CsICl2 (P6_3/mmc, no. 194)
functional: PET-OMAD-S (machine-learned potential)
volume: 50.9 Å³ per atom
observed: CsICl2 (R-3m): volume = 35.27 Å³/atom (diffraction)

TaNbCu3Al3 (P4mm, no. 99), +3% (001) biaxial strain
functional: r2SCAN+D3(BJ)-ATM
DOS near E_F (about ±0.2 eV): 0.523 states/eV per atom
E_strained − E_unstrained: 16.18 meV per atom
avg. in-plane stress (+ = tension): 5.617 GPa

PbZnSe2 (Pmn21)
functional: PBEsol
m_h* (harmonic average over directions): 0.587 m_0
isotropic shear modulus μ (Hill approximation): 8.95 GPa
VRH-averaged elastic modulus E: 24.05 GPa
polycrystalline Poisson's ratio ν (Hill average): 0.343
polycrystalline longitudinal elastic wave velocity v_l: 2.364 km/s

Pb2AuI7 (P-1, no. 2)
functional: r2SCAN
remark: doubtful
m_h* (harmonic average over directions): 1.715 m_0

chalcopyrite CdGeP2 (I-42d), +1% biaxial strain in the (001) plane
functional: PBEsol
E_strained − E_unstrained: 1.311 meV per atom
avg. in-plane stress (+ = tension): 0.938 GPa

CdHgSe2 (Pmn2_1, no. 31)
functional: r2SCAN
unit-cell parameter a: 4.360 Å
b: 8.705 Å
c lattice constant: 6.153 Å
ρ_calc: 6.697 g cm⁻³
mean nearest-neighbour distance: 2.661 Å

Mg3Hf4Zr2 (P-1, no. 2), at 1 GPa
functional: PBEsol
remark: without LO-TO splitting
highest phonon wavenumber at q = 0 (without LO–TO splitting): 250 1/cm

In2Al3As3P2 (R3m, no. 160), at 4.5 GPa
functional: r2SCAN+rVV10
calculated minimum vertical band gap: 2.199 eV

PtCo2Si2 (P4/mbm, no. 127)
functional: MACE-MPA-0 (machine-learned potential)
c44: 62.63 GPa
polycrystalline Poisson's ratio ν (Hill average): 0.367
polycrystalline longitudinal elastic wave velocity v_l: 5.602 km/s
transverse sound velocity v_t of the polycrystalline aggregate: 2.564 km/s
Debye temperature from elastic wave velocities: 377.2 K

Fe2Pd4CuPt (Cmmm), at 8 GPa
functional: r2SCAN
remark: without LO-TO splitting
highest phonon wavenumber at q = 0 (without LO–TO splitting): 262 1/cm

Tl2CuSbS4 (I-42m, no. 121)
functional: HSE06
remark: without LO-TO splitting
highest phonon wavenumber at q = 0 (without LO–TO splitting): 348 1/cm

LiBiS2 (R-3m, no. 166), +1.5% biaxial strain in (0001), no Poisson relaxation
functional: r2SCAN
calculated band gap: 1.71 eV

Ru2Si3 (P-3m1)
functional: PET-OMat-S (machine-learned potential)
formation energy from the elements: -0.39 eV per atom

LiInO2 (R3m, no. 160)
functional: HSE06
calculated band gap: 3.70 eV
observed: LiInO2 (tetragonal, I41/amd): band gap = 4.0 eV (powder, UV-vis diffuse reflectance)

Hf3VCN3 (I4mm, no. 107)
functional: PBEsol
remark: not the ground state; without LO-TO splitting
highest phonon wavenumber at q = 0 (without LO–TO splitting): 658 1/cm

Na5AuO2Te (P4/mmm)
functional: PBEsol
calculated band gap: 1.54 eV